How well do first-principles methods describe CuSe3I (R-3m)?

Volume
- calculated, r²SCAN+rVV10: 26.99 Å³/atom
- measured: 27.06 Å³/atom (diffraction)
- measured: 26.84 Å³/atom (293 K, diffraction)

Band gap
- calculated, r²SCAN+rVV10: 1.29 eV
- calculated, HSE06 hybrid DFT: 2.01 eV
- measured: 2.0 eV (optical gap, single crystal, 298 K, approximate value, spectral reflectance)